Benchmark for YGaI (P-3m1)

### Lattice constant c
| source | value | notes |
|---|---|---|
| r2SCAN+D3(BJ) | 11.47 Å | calculated |
| lab | 11.434 Å | experimental cell quoted from ICSD 417149 |

### Lattice constant a
| source | value | notes |
|---|---|---|
| r2SCAN+D3(BJ) | 4.155 Å | calculated |
| lab | 4.179 Å | experimental cell quoted from ICSD 417149 |